First-principles data

1. HfWSi2C4 (P3m1), P3m1 order with 40% unlike pairs: r2SCAN a-axis lattice constant 3.214 angstrom, unit cell dimension c 11.06 angstrom, theoretical density 7.825 g/cc, mean nearest-neighbour distance 1.949 angstrom
2. trigonal palladium nickel silicide (PdNi<sub>6</sub>Si<sub>4</sub>) (#156): MACE-MPA-0 (machine-learned potential) E<sub>form</sub> -0.41 eV atom⁻¹
3. trigonal Sb<sub>3</sub>GaN<sub>4</sub> (#156), with the lattice vectors of In<sub>3</sub>GaN<sub>4</sub>: HSE06 calculated energy gap 0.00 eV
4. monoclinic In<sub>3</sub>Ga<sub>4</sub>P<sub>6</sub>As (#8): optB88-vdW hole effective mass m<sub>h</sub>* harmonically averaged over directions 0.156 m_0
5. V5W2Cr (I4/mmm), at 12 GPa: PBEsol+DMFT largest long-lived d-shell local moment in the paramagnetic state 0.280 μ_B, largest instantaneous d-shell moment m<sub>inst</sub> 1.980 μ_B, quasiparticle mass enhancement 1.213
6. tetragonal barium gold fluoride (BaAu<sub>2</sub>F<sub>12</sub>) (#115): HSE06+D3 calculated minimum vertical band gap 4.121 eV
7. Cu2ZnSnSe4 (I-42m), +2.25% shear strain between [110] and [001]: HSE06 calculated energy gap 0.61 eV; vs experimental value: unstrained Cu2ZnSnSe4 (tetragonal, I-4): band gap 1.0 eV
8. hexagonal Nb-Mo-Co compound NbMoCo<sub>6</sub> (#187): MACE-MPA-0 (machine-learned potential) elastic modulus C<sub>44</sub> 88.39 GPa, Hill-averaged Poisson ratio 0.301, longitudinal sound velocity v<sub>l</sub> (polycrystalline) 6.298 km/s, transverse acoustic velocity v<sub>T</sub> in polycrystalline form 3.363 km/s, Debye temperature Θ<sub>D</sub> from the average sound velocity 490.2 K
9. hexagonal neptunium bromide (NpBr<sub>3</sub>) (#176): r2SCAN-L V/N 30.2 Å³ per atom; vs experimental value: volume 29.73 Å³/atom (diffraction)
10. tetragonal Fe-Ni-Ga compound FeNi<sub>2</sub>Ga (#123), at a pressure of 5 GPa: rVV10 DOS near E<sub>F</sub> (about ±0.2 eV) 0.888 states/eV per atom, average electron speed at the Fermi level 1.983 10⁵ m/s, spin polarisation in the vicinity of the Fermi level -75.11 %, largest atomic spin magnetic moment 2.410 μ_B, magnetocrystalline anisotropy K per atom (K > 0 for an easy axis) 0.060 meV per atom, K<sub>MCA</sub> (> 0 for an easy axis) 0.819 MJ/m³
11. tetragonal Mn-Pt-In compound MnPt<sub>6</sub>In (#123): PBEsol DOS near E<sub>F</sub> (about ±0.2 eV) 0.769 states/eV per atom, spin polarisation in the vicinity of the Fermi level 15.00 %, largest atomic spin magnetic moment 3.624 μ_B, magnetocrystalline anisotropy K per atom (K > 0 for an easy axis) -0.029 meV per atom, K<sub>MCA</sub> (> 0 for an easy axis) -0.309 MJ/m³, element-resolved orbital moment for the most magnetic element 0.034 μ_B
12. orthorhombic Co-Pt-Ni compound Co<sub>2</sub>PtNi (#38), under biaxial strain of -4.5% in the (100) plane, other dimensions fixed: PBEsol (remark: doubtful: the average over energy may be far from the value at the Fermi level itself, and can even change the other way) DOS near E<sub>F</sub> (about ±0.2 eV) 0.920 states/eV per atom, spin polarisation in the vicinity of the Fermi level -63.77 %
13. orthorhombic cobalt nickel silicide (CoNiSi<sub>4</sub>) (#59), (100) in-plane biaxial strain of +3%: MACE-MPA-0 (machine-learned potential) V/N 13.6 Å³ per atom
14. In5P2Sb3 (Immm), +3.38% shear strain between [100] and [001]: HSE06 calculated energy gap 0.00 eV
15. triclinic C<sub>32</sub>H<sub>34</sub>N<sub>2</sub>O<sub>2</sub>S<sub>2</sub> (#2): HSE06+D3(BJ) (remark: doubtful: the cell isn't fully relaxed) lowest optical-branch frequency at the BZ center (negative for an imaginary mode) 30.62 cm^-1
16. ε-Ni<sub>3</sub>N: r2SCAN incompressibility 222 GPa